DFT-LDA gives Hf<sub>2</sub>RhAu<sub>3</sub> (#99) (-0.5% uniaxial strain along [110]) a density of states within about 0.2 eV of the Fermi level of 0.462 states/eV per atom, an energy relative to the unstrained cell of 0.405 meV/atom and a uniaxial stress, positive in tension of -1.451 GPa. r2SCAN+D3(BJ) gives AgNCO (#11) (remark: without LO-TO splitting) a top optical phonon of 2280 cm⁻¹. Experimentally, it has a highest zone-centre phonon of 2152 cm⁻¹ (powder, FT-IR absorption). r2SCAN meta-GGA gives K4GaB3C4 (Imm2) a density of states within about 0.4 eV of the Fermi level of 0.141 states/eV per atom, a highest zone-centre vibration of the computed cell of 1133 cm⁻¹ and an energy of mixing from KBC and KGaC in the P63/mmc structure of 134.3 meV/atom. PET-OMAD-S (machine-learned potential) predicts that TiRuCN (R-3m) has a shear modulus (Hill average) of 94.60 GPa, a Young's modulus (Hill average) of 253.0 GPa, an elastic constant C11 of 467.7 GPa, an elastic constant C12 of 167.0 GPa, an elastic constant C13 of 200.9 GPa and an elastic constant C33 of 299.2 GPa.